First-principles data

KBiTi2O6 (P4mm) was studied in PBEsol, where its atomic volume equals 12.4 A^3/atom. Within PET-MAD-S 1.6 (machine-learned potential), tetragonal Sc2Zn2AsSbO2 (P4mm) is found to have an atomic volume of 16.6 A^3/atom. Within PET-OMat-S (machine-learned potential), tetragonal Ca2IrGaN (P4/mmm) is found to have an atomic volume of 19.5 A^3/atom. hexagonal Si2CGe (P6_3mc) (-0.75% (0001) biaxial strain) was studied in r2SCAN+D3(BJ), where its atomic volume equals 14.9 A^3/atom. hexagonal NbIrCo (P6_3/mmc) (P = 8 GPa) was studied in LDA, where its atomic volume equals 13.1 A^3/atom. Within PET-OMat-S (machine-learned potential), orthorhombic SrCaIr2Fe2Sn4 (C222) (remark: not the ground state) is found to have an atomic volume of 22.2 A^3/atom. Within LDA, tetragonal Ge13C (I-4m2) is found to have an atomic volume of 20.1 A^3/atom. tetragonal B2NSb (I-42d) was studied in PBEsol, where its atomic volume equals 10.8 A^3/atom. Within PBEsol, orthorhombic VCo3Ga2 (Cmmm) is found to have an atomic volume of 11.5 A^3/atom. Within r2SCAN, monoclinic Pb4SSe2Te (P2/m) (+0.8% (001) biaxial strain) is found to have an atomic volume of 30.4 A^3/atom. Within HSE06, Ca4PBr5 (C2/m) is found to have an atomic volume of 31.3 A^3/atom. Within MACE-MPA-0 (machine-learned potential), orthorhombic Sr4SiGeO8 (F222) is found to have an atomic volume of 16.2 A^3/atom. cubic ScHfIrPd (F-43m) was studied in r2SCAN, where its atomic volume equals 17.5 A^3/atom. Ge2N2O (Cmc21) (+3% uniaxial strain along [010]) was studied in MACE-MPA-0 (machine-learned potential), where its atomic volume equals 14.4 A^3/atom. Measurements on unstrained Ge2N2O (Cmc21) find a volume of 13.68 Å³/atom (diffraction). Within PBEsol, rhombohedral ZnSi (R-3m) is found to have an atomic volume of 14.4 A^3/atom. rhombohedral Zr3S2Se4 (R3) (P = 0.5 GPa) was studied in GFN1-xTB (tight binding) (remark: doubtful: it relaxed to a cell whose proportions differ from the given one's by over 8%), where its atomic volume equals 23.2 A^3/atom. orthorhombic indium monosulfide (Pnnm) (-4.5% (010) biaxial strain) was studied in r2SCAN, where its atomic volume equals 23.1 A^3/atom. Measurements on unstrained InS (Pnnm) find a volume of 23.29 Å³/atom (diffraction). Within HSE06, orthorhombic Y2ZnGa (Immm) is found to have an atomic volume of 22.8 A^3/atom. Within HSE06, beta-magnesium silver antimonide (P4/nmm) is found to have an atomic volume of 22.3 A^3/atom. In the lab, MgAgSb (I-4c2) shows a volume of 22.27 Å³/atom (diffraction). cubic YbPdCu4 (F-43m) was studied in HSE06, where its atomic volume equals 15.0 A^3/atom. Within LDA, trigonal Sr2PbSe3 (P-3m1) is found to have an atomic volume of 28.5 A^3/atom. CuLu3Sb2Te2 (P-4m2) was studied in HSE06, where its atomic volume equals 36.4 A^3/atom. monoclinic CsCu2Cl2I (P2_1/m) was studied in HSE06, where its atomic volume equals 30.9 A^3/atom. Within r2SCAN, LiInTe2 (P-3m1) is found to have an atomic volume of 27.4 A^3/atom.